{"formula": "CaAg5Mg", "sg": "I-4m2", "xc": "LDA", "average volume per atom [Å^3/atom]": 18.4}
{"formula": "Ti3W3Al2C4", "sg": "P-3m1", "xc": "PBEsol", "average volume per atom [Å^3/atom]": 12.3}
{"formula": "HfZrGe2O8", "sg": "I-4m2", "xc": "vdW-DF3-opt2", "average volume per atom [Å^3/atom]": 11.8}
{"formula": "Ca3Ga2O6", "sg": "I4/mmm", "xc": "MACE-MPA-0 (machine-learned potential)", "average volume per atom [Å^3/atom]": 12.8}
{"formula": "ZrWSSe3", "sg": "P3m1", "xc": "rVV10", "average volume per atom [Å^3/atom]": 22.8}
{"formula": "TaTi3Mo4", "sg": "Pmm2", "xc": "HSE06", "average volume per atom [Å^3/atom]": 16.3}
{"formula": "Ta3Au2", "sg": "I4/mmm", "xc": "r2SCAN", "average volume per atom [Å^3/atom]": 17.6}
{"formula": "Li3Tl", "sg": "Fm-3m", "case": "(111) plane strained biaxially by +1%", "xc": "PBEsol", "average volume per atom [Å^3/atom]": 18.2, "experiment": "unstrained Li3Tl (Fm-3m): volume 18.55 Å³/atom (diffraction)"}
{"formula": "HfTiGa2Sb2", "sg": "Imma", "xc": "PET-OMat-S (machine-learned potential)", "average volume per atom [Å^3/atom]": 20.6}
{"formula": "BaSrAl4S4Se4", "sg": "C222", "xc": "PET-OMat-S+D3(BJ) (machine-learned potential)", "average volume per atom [Å^3/atom]": 25.7}
{"formula": "L12 HfPt3", "sg": "Pm-3m", "xc": "r2SCAN", "average volume per atom [Å^3/atom]": 16.1, "experiment": "HfPt3 (P63/mmc): volume 15.83 Å³/atom (diffraction)"}
{"formula": "monoclinic Cu2SnS3", "case": "under uniaxial strain of +1% in the [001] direction", "xc": "r2SCAN", "average volume per atom [Å^3/atom]": 20.1, "experiment": "unstrained Cu2SnS3 (Cc): volume 20.06 Å³/atom (293 K, diffraction)"}
{"formula": "GaAl2N3", "sg": "P3m1", "case": "under uniaxial strain of -1% in the [0001] direction", "xc": "r2SCAN", "average volume per atom [Å^3/atom]": 10.7}
{"formula": "Sr2Cu2ZnO2Se2", "sg": "I4/mmm", "xc": "HSE06", "average volume per atom [Å^3/atom]": 17.0}
{"formula": "SrLaPSe", "sg": "R3m", "case": "(0001) plane strained biaxially by -0.8%", "xc": "MS2", "average volume per atom [Å^3/atom]": 29.0}
{"formula": "Sc3Se2S", "sg": "Immm", "xc": "SevenNet-0 (machine-learned potential)", "average volume per atom [Å^3/atom]": 19.7}
{"formula": "P2Te3", "sg": "C2/m", "xc": "rVV10", "average volume per atom [Å^3/atom]": 27.3}
{"formula": "Ca2InIO6", "sg": "R3", "xc": "HSE06", "average volume per atom [Å^3/atom]": 15.5}
{"formula": "Ba2LaZrO6", "sg": "C2/m", "case": "under uniaxial strain of -1.6% in the [010] direction", "xc": "r2SCAN", "average volume per atom [Å^3/atom]": 16.7}
{"formula": "AgAuIn4", "sg": "P4/mmm", "xc": "PET-OMAD-S (machine-learned potential)", "average volume per atom [Å^3/atom]": 23.4}
{"formula": "FePt2Ni", "sg": "P4/mmm", "xc": "TM", "average volume per atom [Å^3/atom]": 13.3}
{"formula": "Sc4Sb3Se", "sg": "Pmm2", "xc": "r2SCAN+SOC", "average volume per atom [Å^3/atom]": 24.7}
{"formula": "Co2Al2Si", "sg": "P-3m1", "case": "under uniaxial strain of -1% in the [0001] direction", "xc": "r2SCAN+rVV10", "average volume per atom [Å^3/atom]": 12.5}
{"formula": "Cu2CdSiSe3Te", "sg": "Cm", "xc": "HSE06", "average volume per atom [Å^3/atom]": 24.0}
{"formula": "W2Al2S5O3", "sg": "P1", "xc": "PET-OMAD-S (machine-learned potential)", "average volume per atom [Å^3/atom]": 15.5}
{"formula": "TaB2", "sg": "Pmmn", "xc": "LDA", "average volume per atom [Å^3/atom]": 10.1, "experiment": "TaB2 (P6/mmm): volume 8.98 Å³/atom (diffraction)"}
{"formula": "PbBi2SnO6", "sg": "R3", "xc": "HSE06", "average volume per atom [Å^3/atom]": 16.2}
{"formula": "Ba3SrZnAu", "sg": "Pmm2", "xc": "r2SCAN", "average volume per atom [Å^3/atom]": 41.9}
{"formula": "BaAuGe3", "sg": "I4mm", "xc": "PBEsol", "average volume per atom [Å^3/atom]": 22.1}
{"formula": "CuIn", "sg": "C2/m", "xc": "r2SCAN", "average volume per atom [Å^3/atom]": 17.7}
{"formula": "In3AlAs3N", "sg": "R3m", "xc": "LDA", "average volume per atom [Å^3/atom]": 22.8}
{"formula": "Mg5S4Se", "sg": "I4/mmm", "xc": "AM05", "average volume per atom [Å^3/atom]": 18.0}